Simulation summary

At the HSEsol level, BaSrH3NO6 in P-6 shows a computed band gap of 4.45 eV. According to HSEsol, a (11-20)-oriented Pb5S3SeTe surface in R3m (6.4 Å film) has a computed band gap of 0.97 eV. According to PBE+D3(BJ), the (100) surface of LaLuO3 in Pnma (9.0 Å film) has a computed band gap of 2.99 eV. In experiments on LaLuO3 (Pnma), the optical gap is 5.6 eV (at an unstated temperature, on a single crystal). At the r2SCAN level, a (11-20)-oriented NaMoO2 surface in R-3m (7.1 Å film) shows a computed band gap of 0.00 eV. According to RPBE+D3, a 2D sheet of Sn3SSe5 in R3 (1 layer) has a computed band gap of 0.91 eV. In the lab, bulk Sn3SSe5 (alloy, P-3m1) shows an optical gap of 1.41 eV (300 K, piezoreflectance). At the PBE level, AuCuIn2 in P-3m1 shows a computed band gap of 0.00 eV. According to PBE0@PBE, cubic BaCl2 in Fm-3m has a computed band gap of 7.48 eV. According to r2SCAN+rVV10, a 2D sheet of molybdenum diselenide (MoSe2) in P2_1/m (2 layers) has a computed band gap of 0.00 eV. Measurements on MoSe2 (P63/mmc) find an optical gap of 1.63 eV (nanostructure, 1 layer, 8 K, photoluminescence).